{"formula": "TiVGe2", "sg": "Cmmm", "xc": "PET-OMat-S (machine-learned potential)", "wavenumber of the lowest-lying optical phonon at the Brillouin zone centre (negative if imaginary) [1/cm]": -49.55}
{"formula": "rock-salt YS", "xc": "MACE-MPA-0 (machine-learned potential)", "G_Hill [GPa]": 47.90, "Young's modulus (Voigt–Reuss–Hill average) [GPa]": 122.0, "C11 [GPa]": 216.8, "C12 [GPa]": 26.31, "C44 [GPa]": 29.07, "Poisson's ratio (Hill)": 0.274, "expt.": "shear modulus = 48.88 GPa (NaCl type, polycrystal), Young's modulus = 125.5 GPa (single crystal, isotropic average of ultrasonic single-crystal elastic constants), C11 = 250 GPa, C12 = 20 GPa, C44 = 30 GPa, Poisson's ratio = 0.284 (NaCl type, polycrystal)"}
{"formula": "Zr3Ge3N8", "sg": "C2", "xc": "DFT-LDA", "directional harmonic mean hole mass ⟨1/mh*⟩⁻¹ [m₀]": 1.007}
{"formula": "K2TaSbO6", "sg": "Fm-3m", "xc": "MACE-MPA-0 (machine-learned potential)", "incompressibility [GPa]": 151}
{"formula": "Na2LiF3", "sg": "P-3m1", "xc": "r2SCAN meta-GGA", "computed Eg^dir [eV]": 7.474}
{"formula": "RhCo2Ag", "sg": "P3m1", "xc": "GGA-PBEsol", "E_form [eV atom⁻¹]": 0.19}
{"formula": "BaPbZr2O6", "sg": "Amm2", "xc": "GGA-PBEsol", "density [g/cc]": 7.102, "mean distance to the closest neighbouring atom [Å]": 2.160, "length of lattice vector a [Å]": 8.318, "b-axis lattice constant [Å]": 5.882, "cell parameter along the c axis [Å]": 5.954, "mean distance between the lead site and the 12 closest atoms [Å]": 2.967}
{"formula": "ordered W0.5Mo0.5S0.25Se1.75", "sg": "Pm", "case": "biaxially strained by +1.5% in the (001) plane", "xc": "GFN1-xTB (tight binding)", "remark": "doubtful: it relaxed to a cell whose proportions differ from the given one's by over 8%", "V/N [Å3/atom]": 19.6}
{"formula": "ScSbSe2Te", "sg": "R3m", "xc": "PBE+D3(BJ)", "wavenumber of the lowest-lying optical phonon at the Brillouin zone centre (negative if imaginary) [1/cm]": 52.15}
{"formula": "LiNbCl6", "sg": "R-3", "xc": "revTPSS", "computed energy gap [eV]": 2.21}
{"formula": "In3Ga2AlSb6", "sg": "P3m1", "xc": "GGA-PBE", "V/N [Å3/atom]": 33.3}
{"formula": "orthorhombic CsPbBr3", "sg": "Pnma", "case": "ε = +2% along [100], all other strain components zero", "xc": "GGA-PBE", "computed Eg^dir [eV]": 2.989}
{"formula": "ordered Na0.75Li0.25I", "sg": "P-43m", "xc": "vdW-DF", "remark": "without LO-TO splitting", "ω_max(Γ) [1/cm]": 241}
{"formula": "cubic BaTiO3", "case": "biaxially strained by -1.2% in the (001) plane", "xc": "GGA-PBE", "remark": "doubtful", "directional harmonic mean hole mass ⟨1/mh*⟩⁻¹ [m₀]": 1.138}
{"formula": "ordered In0.5Ga0.5YN2", "sg": "P-42m", "case": "biaxially strained by +1.5% in the (100) plane", "xc": "GLLB-SC", "computed Eg^dir [eV]": 1.639}
{"formula": "ordered In0.25Ga0.75Te0.5Se0.5", "sg": "P3m1", "xc": "PBE+D3(BJ)", "C44 [GPa]": 11.23, "Poisson's ratio (Hill)": 0.251}